Simulation summary

Crystal  Space group  Case  Theory  Volume [Å³/atom]  experimental value
La3TaO7  Cmmm  -0.5% biaxial strain in the (001) plane  DFT-PBE  15.5  -
tetragonal LaLuY2O6  #121  -  DFT-r2SCAN  14.7  -
orthorhombic GaAl2AsSb2  #44  -  DFT-PBEsol  26.9  -
spinel Mg2VO4  -  -  DFT (LDA)  10.0  -
GeBiSb3Te7  P3m1  -1.5% biaxial strain in the (11-20) plane  rev-vdW-DF2  31.4  -
cubic Pb  #227  at 1.5 GPa  r²SCAN+rVV10  39.2  Pb (Fm-3m) at ambient pressure: volume 30.33 Å³/atom (diffraction)
Co2PtNi  C2/m  +1.2% biaxial strain in the (001) plane  DFT-PBEsol  11.9  -
TiSnPt2S8  C2/m  -  PET-OMat-S (machine-learned potential)  21.5  -
cubic WRu3  #221  -  DFT-r2SCAN  14.1  -
SiGe5  I-4m2  -  DFT (LDA)  21.4  -
monoclinic Hf2Ti2VSi3  #6  +0.75% biaxial strain in the (010) plane  DFT-PBE  16.7  -
orthorhombic Zn3SeTe2  #36  +1.5% biaxial strain in the (001) plane  DFT-PBE  27.9  -